Calculated properties

orthorhombic SrPbTi2O6 (Pmm2, no. 25); MACE-MPA-0 (machine-learned potential); polycrystalline shear modulus in the Voigt-Reuss-Hill approximation: 49.83 GPa; polycrystalline Young's modulus (Hill): 123.7 GPa; ν_VRH: 0.241; polycrystalline longitudinal elastic wave velocity v_l: 4.821 km/s; S-wave velocity of the polycrystalline material: 2.816 km/s; Debye temperature from elastic wave velocities: 396.9 K
cubic ScAuSn (F-43m, no. 216), in the LuAuSn lattice; WC (remark: doubtful: the gap is so narrow that the bands may be crossed or inverted); theoretical direct gap E_g,dir: 1.185 eV
K2SbNbO6 (P4/mmm); DFT (PBE) (remark: without LO-TO splitting); highest-frequency Γ mode without LO–TO splitting: 726 1/cm
cubic PbSnO3 (lead metastannate) (Pm-3m, no. 221), pressure: 20 GPa; DFT (PBE); ν_VRH: 0.303; polycrystalline longitudinal elastic wave velocity v_l: 6.208 km/s; S-wave velocity of the polycrystalline material: 3.301 km/s; Debye temperature from elastic wave velocities: 471.8 K
monoclinic Ti2PtPdSi4 (Pm, no. 6), pressure: 2.5 GPa; DFT (r2SCAN); average volume per atom: 14 Å^3/atom
trigonal In2HfZrSi2 (P-3m1, no. 164); DFT (PBE); ΔH_f: 0.0 eV per atom
SnSi7C8 (Pm); DFT (PBEsol); electron effective mass m*: 0.35 m₀
trigonal CuHgMnF6 (P-31c, no. 163); PBE+U; ΔH_f: -2.1 eV per atom
Sc2YAlO6 (Cm); MACE-MPA-0 (machine-learned potential); polycrystalline shear modulus in the Voigt-Reuss-Hill approximation: 48.22 GPa; polycrystalline Young's modulus (Hill): 119.7 GPa; ν_VRH: 0.241; polycrystalline longitudinal elastic wave velocity v_l: 6.054 km/s; S-wave velocity of the polycrystalline material: 3.537 km/s; Debye temperature from elastic wave velocities: 496.6 K
t-zirconium dioxide, (100) plane strained biaxially by -3%; GW (G0W0 from PBE); theoretical direct gap E_g,dir: 5.440 eV; vs observed: ZrO2 (tetragonal, P42/nmc): smallest direct gap 5.87 eV (film, nanostructure, 5 nm layers in Al2O3 nanolaminate, Al2O3 absorption subtracted, optical transmission and reflection)
ZrAg2 (I4/mmm); DFT (PBE); ΔH_f: -0.1 eV per atom
ZrRuSi2 (Pmc21); PET-MAD-S 1.6 (machine-learned potential); lowest Γ-point phonon frequency excluding acoustic modes (imaginary reported as negative): 78.33 1/cm
trigonal K2PdC2 (P-3m1, no. 164), (10-10) plane strained biaxially by -0.75%; DFT (PBEsol) (remark: without LO-TO splitting); highest-frequency Γ mode without LO–TO splitting: 1850 1/cm; vs observed: unstrained K2PdC2 (P-3m1): highest zone-centre phonon 1850 cm⁻¹ (powder, Raman)
monoclinic Th3B2C3 (P2/m, no. 10), uniaxial strain ε = +2% along [001]; PET-MAD-S 1.6 (machine-learned potential); average volume per atom: 16 Å^3/atom
cubic Hg4SeTe3 (P-43m, no. 215), uniaxial strain ε = -1.2% along [111]; SevenNet-0+D3(BJ) (machine-learned potential) (remark: without LO-TO splitting); highest-frequency Γ mode without LO–TO splitting: 159 1/cm
tetragonal HfVO4 (P-4m2, no. 115); SevenNet-l3i5 (machine-learned potential) (remark: without LO-TO splitting); highest-frequency Γ mode without LO–TO splitting: 644 1/cm
orthorhombic BaPbZr2O6 (Pmm2, no. 25); DFT (PBE); electron effective mass m*: 0.70 m₀
wurtzite MgTe (P63mc), +1% biaxial strain in the (11-20) plane; DFT (PBEsol); static dielectric constant: 8; vs observed: unstrained MgTe (β, wurtzite, P63mc): static permittivity 6.1
tetragonal TiTaRu2 (P4/mmm, no. 123), (110) plane strained biaxially by +2%; DFT (PBEsol); lattice parameter along the a axis: 3.064 Å; unit-cell edge length c: 6.426 Å; mass per unit volume: 11.87 g/cm3; mean NN distance: 2.642 Å; shortest center-to-vertex distance in the Ti coordination polyhedron: 2.621 Å; d_max from Ti to its first coordination shell: 2.693 Å
trigonal Hf2Zr2S3Se5 (P3m1, no. 156); DFT (PBE) (remark: doubtful: the gap is so narrow that the bands may be crossed or inverted); theoretical E_g: 0.1 eV
orthorhombic Pb3HfTi2O9 (Cmm2, no. 35); SevenNet-0 (machine-learned potential); bulk modulus K: 73 GPa
trigonal Rh3Si2 (P-3m1, no. 164), (10-10) biaxial strain, ε_∥ = +3%, ε_⊥ = 0; DFT (PBEsol); mean density of states in a window of roughly ±0.2 eV centred on E_F: 0.271 states/eV per atom; strain-induced change in total energy: 33.74 meV per atom; avg. in-plane stress (+ = tension): 12.32 GPa
yavapaiite-type BaSnP2O8, uniaxial strain ε = +2.4% along [001]; DFT-LDA (remark: doubtful); hole effective mass (harmonic mean over directions): 2.286 m₀
La2ScAlO6 (P-6m2); DFT (PBEsol); ΔH_f: -3.3 eV per atom